Crystal, Space group, Method, Mean atomic volume [Å3/atom], experimental value
cubic chromium monosilicide, "Pm-3m, no. 221", AM05, 11.4, CrSi (P213): volume 12.33 Å³/atom (diffraction)